Calculated properties

monoclinic Mn$_2$P$_2$O$_7$ (space group No. 12), C2 starting geometry by DFT-LDA (remark: not the ground state) → magnetic moment 0.91 μ_B/atom
orthorhombic Cr$_3$Pb$_2$SrO$_9$ (space group No. 42) by PBE+U → magnetic moment 0.00 μ_B/atom
SrCo2P2 (space group I4/mmm), +1.6% uniaxial strain along [001] by GGA-PBEsol → magnetic moment 0.11 μ_B/atom
monoclinic CuVI$_2$F (space group No. 12), under 6 GPa by GGA-PBEsol → magnetic moment 0.00 μ_B/atom
cubic VSrO$_3$ (space group No. 221), biaxial ε$_∥$ = +0.5%, (111) plane by GGA-PBE → magnetic moment 0.00 μ_B/atom
tetragonal AlFe$_2$Mn (space group No. 139), biaxial ε$_∥$ = +1.5%, (100) plane by DFT-LDA → magnetic moment 0.00 μ_B/atom; vs lab value: unstrained AlFe2Mn (Fm-3m): saturation moment per atom 0.295 μB (spontaneous magnetisation)
PtNi2CoAl2 (space group P4mm) by GGA-PBE → magnetic moment 0.24 μ_B/atom
monoclinic MnLiO$_2$ (space group No. 13), applied [001]–[010] shear of +3% by PBE+U → magnetic moment 0.00 μ_B/atom
cubic MoFe$_7$ (space group No. 229), at the lattice parameters of Fe$_7$Co by GGA-PBEsol → magnetic moment 1.68 μ_B/atom
orthorhombic VZr$_{11}$O$_{24}$ (space group No. 25), biaxial ε$_∥$ = +3%, (001) plane by r²SCAN → magnetic moment 0.03 μ_B/atom
MnFeCo3Ni3 (space group R-3m) by r²SCAN → magnetic moment 1.66 μ_B/atom
orthorhombic RuSrO$_3$ (space group No. 74) by GGA-PBEsol → magnetic moment 0.00 μ_B/atom; vs lab value: RuSrO3 (orthorhombic perovskite, Pnma): saturation moment per atom 0.28 μB
trigonal SnVSe$_2$S$_2$ (space group No. 156), uniaxial strain ε = -1.5% along [1-100] by DFT-LDA → magnetic moment 0.17 μ_B/atom
monoclinic Co$_2$CdMgO$_4$ (space group No. 6) by GGA-PBEsol → magnetic moment 0.75 μ_B/atom
bcc Fe (space group No. 229) by GGA-PBE → magnetic moment 2.20 μ_B/atom; vs lab value: saturation moment per atom 2.2 μB (bcc, 0 K)
tetragonal Ga$_2$Pd$_2$Sm (space group No. 139), (110) plane strained biaxially by +2%, remaining dimensions unchanged by DFT-LDA → magnetic moment 1.20 μ_B/atom
triclinic AgV$_6$Ti$_2$O$_{13}$ (space group No. 1) by r²SCAN → magnetic moment 0.41 μ_B/atom
monoclinic CrInBr$_3$ (space group No. 14), biaxial ε$_∥$ = -0.5%, (001) plane by DFT-LDA → magnetic moment 0.80 μ_B/atom
tetragonal Cd$_3$AgAu$_3$Co (space group No. 99), -2.4% axial strain along [001] at fixed cross-section by GGA-PBE → magnetic moment 0.17 μ_B/atom
LiFeF4 (space group I41/amd), at 7.5 GPa by GGA-PBE (remark: not the ground state) → magnetic moment 0.83 μ_B/atom
LaFe2TiO6 (space group P3m1), on the lattice of LaLu2TiO6 by r²SCAN+rVV10 → magnetic moment 0.90 μ_B/atom
tetragonal Ni$_3$Co$_3$Ru$_2$ (space group No. 115) by GGA-PBEsol (remark: doubtful) → magnetic moment 0.64 μ_B/atom
tetragonal TiNbHf$_2$O$_8$ (space group No. 121) by HSE → magnetic moment 0.08 μ_B/atom
tetragonal AuMn$_3$La$_2$Si$_4$ (space group No. 115) by GGA-PBEsol → magnetic moment 0.63 μ_B/atom